Nd4Os6O19 (I23): theory against experiment

### Volume
| source | value | notes |
|---|---|---|
| DFT-r2SCAN | 12.41 Å³/atom | calculated |
| measured | 12.39 Å³/atom | diffraction |